First-principles data

crystal  space group  system  theory  average volume per atom [Å³ per atom]  expt.
NpAl3  Pm-3m  -  r2SCAN meta-GGA  19.4  -
BaO4Zn  I-42d, #122  -  r2SCAN meta-GGA  14.9  -
GaZr4Si2Te4  P2/m  no spin  r2SCAN meta-GGA  26.0  -
Sc2NCl2  R-3m  -  r²SCAN+rVV10  17.0  -
Ti6Ni17Ge7 (titanium nickel germanide)  I4mm, #107  -  r2SCAN meta-GGA  12.2  -
Cu3Fe2IrO6 (copper iron iridium oxide)  C2/m, #12  -  r2SCAN meta-GGA  11.5  -
ScTi4N4 (scandium titanium nitride)  I4/m, #87  -  r2SCAN meta-GGA  10.9  -
BaMgO2 (barium magnesium oxide)  P3121, #152  -  r²SCAN+rVV10  16.8  -
Ti2TaO6 (titanium tantalum oxide)  C2/m, #12  -  r²SCAN+U  10.7  -
Ti3Os5Ge2 (titanium osmium germanide)  P4/mbm, #127  without spin polarization  r2SCAN meta-GGA  15.2  -
Ti2IrPtGe2 (titanium iridium platinum germanide)  P-4m2, #115  -  r2SCAN meta-GGA  17.4  -
MgCdIn2As2Te2  Pmn21  -  r2SCAN meta-GGA  31.3  -
langbeinite-type Mg2O12Rb2S3  -  -  r2SCAN meta-GGA  13.2  -
Sr2AgReO6  P21/c  -  r2SCAN meta-GGA  14.0  -
Ba2Cu5Si2 (barium copper silicide)  C2/m, #12  -  r2SCAN meta-GGA  21.5  -
Sc2V3O8 (scandium vanadium oxide)  P-1, #2  -  r²SCAN+U  10.9  -
TaNbC2  P-6m2  -  r2SCAN meta-GGA  11.2  -
Na5InTe3 (sodium indium telluride)  P21/c, #14  -  r²SCANh  31.7  -
Hf4C3 (hafnium carbide)  Pm-3m, #221  -  r2SCAN meta-GGA  14.1  -
HfZrNi6 intermetallic  P-6m2, #187  -  r2SCAN meta-GGA  12.7  -
Ac5B10C5Ni6Rh4  I-4m2, #119  -  r2SCAN meta-GGA  12.8  -
CsPtAu2Ga4  P4/mmm  -  r²SCAN+rVV10  22.9  -
AgIn3Se3Te2  P1, #1  -  r²SCAN+rVV10  30.4  -
CdGeN4SnZn  Pc, #7  -  r²SCAN+rVV10  13.2  -
Sr8Zn15PdO24 (strontium zinc palladium oxide)  Pmm2, #25  without spin polarization  HSE06 hybrid DFT  12.4  -
KAgGeF6  P321  -  HSE06 hybrid DFT  17.2  -
NaTa6W7Sb2 (sodium tantalum tungsten antimonide)  P4/mmm, #123  -  r2SCAN meta-GGA  18.2  -
KLa5C2Cl10  P21/c  -  r²SCAN+rVV10  26.4  volume 26.64 Å³/atom (diffraction)
Pd37Se6  Amm2  -  r²SCAN+rVV10  16.5  -
TaVN2 (tantalum vanadium nitride)  P-6m2, #187  -  r2SCAN meta-GGA  9.7  -
ZrPt5Al intermetallic  C2/m, #12  -  GGA-PBEsol  15.4  -
NiO2  Pnnm  -  r2SCAN meta-GGA  8.6  -